First-principles data

wurtzite InSb (P63mc) by SevenNet-l3i5+D3(BJ) (machine-learned potential) -> mean atomic volume 35.1 Å³/atom [measured: InSb (F-43m): volume = 34.12 Å³/atom (diffraction)]
rhombohedral Ti2CN(10-10) (R-3m, #166), film thickness 4.3 Å by r2SCAN -> work function φ 4.01 eV
FeB-type hafnium monosilicide(100), film thickness 13.7 Å by r2SCAN -> density of electronic states g(E) within roughly 0.2 eV on either side of the Fermi level 0.437 states/eV per atom
rhombohedral CdPb(11-20) (R-3m, #166), film thickness 10.1 Å by PBEsol -> density of electronic states g(E) within roughly 0.2 eV on either side of the Fermi level 0.529 states/eV per atom
hexagonal ThPt3 (P63/mmc, #194) by LDA -> density of electronic states g(E) within roughly 0.4 eV on either side of the Fermi level 0.290 states/eV per atom
wurtzite ZnS (P63mc) by PBE -> static εr 9.2 [measured: ZnS (phase not stated): static permittivity = 8.3 (300 K)]
orthorhombic Hf2CSi(100) (Pmn21, #31), film thickness 9.6 Å by r2SCAN (remark: doubtful: it includes the strain energy of another functional's geometry) -> surface energy 1.87 J/m2
B2NP (R3m), (11-20) surface, 10.1 Å film by PBEsol -> work function φ 4.82 eV
monoclinic ordered Mg0.75Zn0.25Se (Cm, #8) by r2SCAN -> cell parameter a 15.32 Å, unit-cell edge length b 4.156 Å, length of lattice vector c 7.208 Å, crystal density 3.723 g/cc, mean NN distance 2.513 Å, conventional unit-cell parameter β 118.0 deg
rhombohedral GeBiSbTe4 (R3m, #160), atomically thin sheet, 1-layer-thick film by r2SCAN+rVV10 -> mean NN distance 2.979 Å, geometric thickness (center to center of the outermost atoms) 11.18 Å, cell parameter a 4.252 Å
monoclinic W6Mo(110) (C2/m, #12), film thickness 4.3 Å by r2SCAN -> density of electronic states g(E) within roughly 0.2 eV on either side of the Fermi level 0.872 states/eV per atom
Pb3Se2Te (Immm), (001) surface, 6.6 Å film by LDA -> work function φ 4.53 eV
orthorhombic ordered Mg0.25Cd0.25Zn0.25Hg0.25Te (Aem2, #39) by PBE -> electron effective mass 0.06 m₀
cubic VNiP(110) (F-43m, #216), film thickness 9.5 Å by PBE -> total magnetic moment per atom 0.51 μB per atom
α-tin monoselenide (Pnma, #62), atomically thin sheet, 1-layer-thick film by LAK -> ionization energy 4.29 eV [measured: SnSe (orthorhombic (GeS-type, Pnma)): ionisation energy = 4.92 eV ((100) face, XPS secondary cut-off)]
rutile GeO2 (P42/mnm), (100) surface, 4.5 Å film by SevenNet-l3i5 (machine-learned potential) -> surface energy 0.75 J/m2